Simulation summary

## Ba2CuAu6Si (space group No. 166)
r²SCAN results
unscreened Drude plasma frequency ħω_p: 4.26 eV
smallest principal Drude plasma energy ħω_p: 3.18 eV
position of the lowest plasmon resonance: 9.42 eV
localised surface plasmon Q factor (−ε1/ε2) for 633 nm light: 0.34
fraction of incident sunlight absorbed by an opaque specimen: 42 %
daylight transmission at 10 nm thickness: 34 %

## Zr3IBr7 (space group No. 156)
r²SCAN+rVV10 results
shear modulus: 11.8 GPa
tensile modulus: 29.5 GPa
Poisson's ratio: 0.25
density ρ: 4.81 g/cc
hydrostatic bulk modulus: 15.9 GPa
AU: 5.5

## HfZrCS (space group P-3m1)
r²SCAN results
average volume per atom: 15.2 A^3/atom

## BI3 (space group No. 176)
r²SCAN+rVV10 results
B/G: 1.44
vl: 1.92 km s⁻¹
S-wave velocity VS: 1.15 km s⁻¹
average sound speed v_avg: 1.27 km s⁻¹
characteristic Debye temperature Θ: 113 K
minimum lattice thermal conductivity: 0.21 W/(m·K)

## CsBiSe2 (space group R3m)
r²SCAN results
non-SOC r2SCAN band gap: 1.38 eV

## Ca2PtPuO6 (space group C2/m)
r²SCAN+U results
size of the spin moment per plutonium atom with spin-orbit interaction included: 2.00 Bohr magnetons
total spin magnetization with SOC: 1.95 μB per formula unit

## Be2CoCl6 (space group No. 15)
r²SCAN+U results
unsigned quadrupole coupling constant (QCC) of Co: 10.2 MHz
max. NQR freq. (Co): 2.13 MHz

## Y4Rh2CuGa (space group No. 123)
r²SCAN results
zz component of the Y electric-field-gradient tensor in its principal axis system: -0.28 ×10²¹ V/m²
quadrupole asymmetry parameter for yttrium: 1
zz component of the Cu electric-field-gradient tensor in its principal axis system: 0.11 ×10²¹ V/m²
quadrupole asymmetry parameter for copper: 0.00
unsigned quadrupole coupling constant (QCC) of Cu: 0.575 MHz
max. NQR freq. (Cu): 0.287 MHz

## half-Heusler TmNiBi
r²SCAN results
number of electrons in occupied 5d states per Tm atom: 2.2
barycentre of the filled part of the Tm 5d band referenced to the valence band edge Ev: -2.74 eV
number of electrons in occupied 3d states per Ni atom: 9.0
barycentre of the filled part of the Ni 3d band referenced to the valence band edge Ev: -1.97 eV
number of electrons in occupied 6s states per Bi atom: 1.6
barycentre of the filled part of the Bi 6s band referenced to the valence band edge Ev: -11.72 eV

## LiIn2PaSe4 (space group P2/m)
r²SCAN + spin-orbit coupling results
SOC-induced valence-band spin splitting: 0.00 meV
linear spin-splitting coefficient for holes: 0.00 eV Å
conduction-band spin splitting: 0.00 meV
spin-splitting parameter α of the conduction band: 0.00 eV Å

## YMgSc4Se8 (space group No. 160)
r²SCAN+rVV10 results
zz component of the Y electric-field-gradient tensor in its principal axis system: -0.69 ×10²¹ V/m²
quadrupole asymmetry parameter for yttrium: 0.00
zz component of the Mg electric-field-gradient tensor in its principal axis system: -0.22 ×10²¹ V/m²
quadrupole asymmetry parameter for magnesium: 0.00
unsigned quadrupole coupling constant (QCC) of Mg: 1.06 MHz
max. NQR freq. (Mg): 0.318 MHz

## Sr3CaY3Se8 (space group No. 166)
r²SCAN+rVV10 results
unsigned quadrupole coupling constant (QCC) of Ca: 0.307 MHz
max. NQR freq. (Ca): 0.066 MHz
zz component of the Y electric-field-gradient tensor in its principal axis system: 2.91 ×10²¹ V/m²
quadrupole asymmetry parameter for yttrium: 0.05

## Ba2CeAg5S6 (space group No. 12)
r²SCAN results
electron m* at 12° relative to the a axis: 0.68 mₑ
electron effective mass me* along the b direction: 1.0 mₑ
electron effective mass at 12° from the normal to the ab plane: 3.3 mₑ

## Ba2In2Sn2As (space group No. 12)
r²SCAN results
shear modulus: 14.4 GPa
tensile modulus: 37.0 GPa
Poisson's ratio: 0.29
density ρ: 5.88 g/cc
hydrostatic bulk modulus: 28.1 GPa
AU: 2.6

## C12H12FN5O3 (space group No. 2)
HSE results
computed bandgap: 4.47 eV

## Ta3V3Pt2 (space group No. 155)
r²SCAN results
remark: metallic, and in good metals electrons carry most of the heat
B/G: 2.03
vl: 5.07 km s⁻¹
S-wave velocity VS: 2.76 km s⁻¹
average sound speed v_avg: 3.08 km s⁻¹
characteristic Debye temperature Θ: 367 K
minimum lattice thermal conductivity: 0.94 W/(m·K)

## RbAgH2 (space group No. 122)
r²SCAN results
zz component of the H electric-field-gradient tensor in its principal axis system: 0.70 ×10²¹ V/m²
quadrupole asymmetry parameter for hydrogen: 0.17
unsigned quadrupole coupling constant (QCC) of H: 0.048 MHz
max. NQR freq. (H): 0.038 MHz

## La4Ni2Ag (space group No. 63)
r²SCAN results
C_abs/V of a small sphere in water (400–700 nm): 21 μm²/μm³
C_abs/V of a small sphere in water (700–1350 nm): 5.1 μm²/μm³

## Ti5ZnGa3 (space group No. 193)
r²SCAN results
number of electrons in occupied 3d states per Ti atom: 3.0
normalized first moment of the occupied Ti 3d projected density of states about EF: -1.34 eV
number of electrons in occupied 3d states per Zn atom: 9.9
normalized first moment of the occupied Zn 3d projected density of states about EF: -7.56 eV
number of electrons in occupied 4s states per Ga atom: 1.2
normalized first moment of the occupied Ga 4s projected density of states about EF: -6.66 eV

## C15H14O2 (space group P-1)
r²SCAN+rVV10 results
energy separation between the two highest valence bands: 0.23 eV

## PtCu6Ga2 (space group C2/c)
r²SCAN results
DOS(EF): 0.30 per eV per atom

## cubic Sm2O3
r²SCAN results
remark: 4f levels left out
linear pressure coefficient of Eg: 25.0 meV/GPa
computed band-gap deformation potential dE_g/d ln V: -3.54 eV
computed volume deformation potential of the minimum direct band gap: -3.82 eV
hydrostatic bulk modulus: 142 GPa
experiment: bulk modulus = 116 GPa (powder, equation of state)

## Mg4Pd5Sn4 (space group No. 160)
r²SCAN results
mean Bader effective charge QB of Mg: 1.59 e
mean Bader effective charge QB of Pd: -1.31 e
mean Bader effective charge QB of Sn: 0.05 e

## TlHF3 (space group No. 15)
r²SCAN results
energy above the hull (EAH): 47 meV atom⁻¹
cohesive energy: 3.25 eV per atom
density ρ: 6.60 g/cc
formation energy E_f calculated with spin–orbit coupling (SOC): -1.809 eV per atom